First-principles data

* Ni₆Ga₄AlSn (I4/mmm, tetragonal): DFT-PBEsol bulk modulus 169 GPa
* Zr₂TiAu (P4/mmm, tetragonal), +1.6% biaxial strain in the (100) plane: DFT (r2SCAN) c-axis lattice parameter 8.210 Å, ρ 8.711 g cm⁻³, mean nearest-neighbor separation 3.022 Å, minimum distance from Au to its nearest neighbors 3.015 Å, largest Au–ligand distance in the first coordination shell 3.200 Å, (100) out-of-plane strain -1.584 %
* NbMoSeTe₃ (P3m1, trigonal): DFT (r2SCAN) magnetization M 0.14 μ_B/atom
* HfGeO4 (Cmmm): MS-B86bl V/N 11.1 Å³ per atom; vs lab value: HfGeO4 (I41/a): volume 10.34 Å³/atom (diffraction)
* Zr3TeSe5 (P31m): GAM calculated min. direct gap 0.915 eV
* ordered W₀.₇₅Mo₀.₂₅ (Cmmm, orthorhombic): DFT (r2SCAN) ρ 16.97 g cm⁻³, mean nearest-neighbor separation 2.740 Å, unit-cell parameter a 6.323 Å, length of lattice vector b 12.66 Å, c-axis lattice parameter 3.166 Å, mean first-shell distance at the W site 2.882 Å
* Ba₂LuSbO₆ (Fm3̄m, cubic): vdW-DF2 formation energy -2.98 eV atom⁻¹
* Ag3AsS2Te2 (C2): DFT-PBEsol V/N 24.2 Å³ per atom
* RbVOBrCl₃ (P1, triclinic): DFT (r2SCAN) Hill-averaged shear modulus GH 5.13 GPa, VRH Young's modulus 13.16 GPa, maximum zone-centre phonon frequency ω_max of the modelled cell 1056 1/cm, formation energy referenced to the C2 phases of RbVOBr₄ and RbVOCl₄ 3.556 meV atom⁻¹, Voigt-Reuss-Hill Poisson ratio ν_VRH 0.283, longitudinal sound velocity vl (polycrystalline) 2.380 km/s
* Y₂ScNiCu₂Al₃ (Amm2, orthorhombic): SevenNet-l3i5 (machine-learned potential) Hill-averaged shear modulus GH 27.68 GPa, VRH Young's modulus 74.97 GPa, Voigt-Reuss-Hill Poisson ratio ν_VRH 0.354, longitudinal sound velocity vl (polycrystalline) 4.945 km/s, transverse acoustic velocity vT in polycrystalline form 2.351 km/s, Debye temperature ΘD from the average sound velocity 300.3 K
* BaIn₂P₂ (R3̄m, rhombohedral): PET-OMat-S (machine-learned potential) V/N 28.7 Å³ per atom; vs lab value: BaIn2P2 (P21/m): volume 26.92 Å³/atom (90 K, diffraction)
* ordered Mg₀.₇₅Zn₀.₂₅O (P4̄3m, cubic): DFT (LDA) V/N 11.4 Å³ per atom